MnCoNi (P3m1)
functional: PBEsol
a-axis lattice constant: 2.430 Å
length of lattice vector c: 5.979 Å
density ρ: 9.368 g/cm³
average nearest-neighbor distance ⟨d_NN⟩: 2.390 Å
shortest nearest-neighbor distance: 2.370 Å

Janus SnSSe (P3m1)
functional: PBE+D3(BJ)
a-axis lattice constant: 3.749 Å
length of lattice vector c: 5.896 Å
density ρ: 5.315 g/cm³
average nearest-neighbor distance ⟨d_NN⟩: 2.640 Å
average spacing between neighboring layers: 5.896 Å

dimolybdenum carbide (Pbcn, no. 60)
functional: BLYP
remark: doubtful: it includes the strain energy of another functional's geometry
ΔH_f: -0.2 eV atom⁻¹
experimental value: formation enthalpy = -52.3 kJ/mol (orthorhombic, 298 K)

(100)-oriented ferroelectric orthorhombic hafnia surface, slab thickness = 7.8 Å
functional: HSE06@PBE
computed bandgap energy: 5.9 eV
experimental value: bulk HfO2 (phase not stated): band gap = 5.68 eV (approximate value)

Ho3ScN4 (Pm-3m), neutral N vacancy (next to 6 Ho), 32-atom cell
functional: PBEsol
remark: not the ground state
computed gap between the highest occupied and lowest unoccupied levels: 0.000 eV

(11-20)-oriented TiTaSi2 surface (P-6m2, no. 187), slab thickness = 7.3 Å
functional: PBEsol
average nearest-neighbor distance ⟨d_NN⟩: 2.584 Å
distance between the top and bottom atomic planes of the slab: 5.626 Å
shortest nearest-neighbor distance: 2.547 Å

GaAl5As5P (Pmm2, no. 25)
functional: PBE
harmonic mean of the directional hole effective masses: 0.346 m_0
VRH shear modulus G: 41.24 GPa
aggregate Young's modulus Y (VRH): 103.1 GPa
max. Γ phonon freq. (computed cell): 409.3 cm-1
enthalpy of mixing ΔH_mix from the Pmm2 end members GaAl5As6 and GaAl5P6: 1.888 meV per atom
Poisson's ratio (Hill): 0.250

NiSi (Pmmn), (001) surface, 18.7 Å film
functional: RPBE
work function φ: 4.5 eV
experimental value: NiSi (Pnma): work function = 4.84 eV (approximate value)

PtPdSi (F-43m), neutral Pd-on-Pt antisite, 24-atom cell
functional: r²SCAN
mean outward relaxation of the nearest neighbours around the defect: 0.021 Å
max. displacement of host atoms: 0.021 Å

CaCo2S4 (Fd-3m, no. 227)
functional: SCAN
ΔH_f: -0.9 eV atom⁻¹

Zr2SnGeO8 (I-42m, no. 121)
functional: LDA
average volume per atom: 11 Å^3/atom

(001)-oriented Ti2CrSi6 surface (C222, no. 21), slab thickness = 12.9 Å
functional: PBEsol
remark: doubtful: it includes the strain energy of another functional's geometry
surface formation energy: 2.2 J m⁻²

LaMnSi2 (Cmcm), (001) surface, 6.0 Å film
functional: r2SCAN+rVV10
net spin moment: 0.7 μB per atom

SnC (P63mc), neutral C vacancy (site 2 of 2), under +0.8% of biaxial strain in the (0001) plane, 32-atom cell, C-rich
functional: r2SCAN+D3(BJ)+SOC
remark: doubtful
ΔE_f: 0.7 eV

fcc palladium, neutral carbon in an interstitial position, supercell size: 27 atoms, reference: pure elements
functional: PBE
ΔE_f: 0.5 eV

La3YN4 (Pm-3m)
functional: MACE-MPA-0 (machine-learned potential)
ΔH_f: -1.4 eV atom⁻¹

boron nitride, (110) surface slab, t ≈ 8 Å, outermost B atoms replaced with Ga
functional: revPBE
density of states N(E) averaged over approximately E_F ± 0.2 eV: 0.201 states/eV per atom

(11-20)-oriented V2CSi surface (R-3m, no. 166), slab thickness = 5.7 Å
functional: PBEsol
density of states N(E) averaged over approximately E_F ± 0.2 eV: 0.837 states/eV per atom

CrBr3, sheet
functional: HSE06
computed bandgap energy: 3.0 eV

MgZn2O3 (P3m1), N substituting for O (next to 3 Mg and 1 Zn), 16.7% N
functional: HSE03
computed largest E_g near the Fermi energy: 0.246 eV
computed gap between the highest occupied and lowest unoccupied levels: 0.000 eV
net magnetic moment of the simulation cell (spin only): 0.998 μB
largest atomic spin magnetic moment: 0.700 μB
experimental value: MgZn2O3 (alloy, P63mc): band gap = 3.99 eV (film, optical transmission)

chalcopyrite CuInSe2 (I-42d), Pb substituting for Cu, 12.5% Pb
functional: PBE
a-axis lattice constant: 5.967 Å
length of lattice vector c: 12.02 Å
average bond length at the dopant site (4 nearest neighbors): 2.929 Å
change in cell volume per atom: 5.034 %

Ge3Si3N8 (Pm, no. 6)
functional: HSE06@PBE
computed largest E_g near the Fermi energy: 4.855 eV
computed gap between the highest occupied and lowest unoccupied levels: 4.855 eV

AlGaP2 (P-4m2, no. 115), iron-on-aluminum substitution, 25% Fe-doped
functional: LDA
remark: doubtful: the moment doesn't fit the electron count, so bands are partly filled on this k-mesh
net magnetic moment of the simulation cell (spin only): 0.568 μB
largest atomic spin magnetic moment: 0.438 μB

Li2CuO2 (Immm), F substituting for O, 10% F
functional: PBE
computed gap between the highest occupied and lowest unoccupied levels: 0.033 eV

InAlN2 (R3m, no. 160), carbon-on-nitrogen substitution (next to 1 Al and 3 In), site fraction 1/14
functional: PBEsol
remark: doubtful: the moment doesn't fit the electron count, so bands are partly filled on this k-mesh
net magnetic moment of the simulation cell (spin only): 0.798 μB
largest atomic spin magnetic moment: 0.171 μB

cubic strontium fluoride, neutral vacancy on the strontium sublattice, 24-atom host supercell, F-rich regime
functional: SevenNet-l3i5 (machine-learned potential)
ΔE_f: 1.9 eV

Zn4SeTe3 (Amm2), neutral Te-on-Se antisite, 32-atom cell
functional: r²SCAN
mean outward relaxation of the nearest neighbours around the defect: 0.133 Å
max. displacement of host atoms: 0.152 Å

(001)-oriented Pb3SSe2 surface (Immm, no. 71), slab thickness = 12.8 Å
functional: revTPSS
remark: doubtful: it includes the strain energy of another functional's geometry
surface formation energy: 0.4 J m⁻²

ZnCdIn4Se8 (C2, no. 5)
functional: PW91
average volume per atom: 29 Å^3/atom

Sr4As2O (I4/mmm, no. 139), germanium-on-arsenic substitution, site fraction 1/10
functional: r²SCAN
substitutional energy: 2.4 eV

(001)-oriented orthorhombic perovskite strontium stannate surface (Pnma, no. 62), slab thickness = 8.7 Å
functional: PBE+D3
electron affinity: 5.0 eV

(010)-oriented Ru2PAs surface (Pmn2_1, no. 31), slab thickness = 16.9 Å
functional: PBEsol
surface formation energy: 2.1 J m⁻²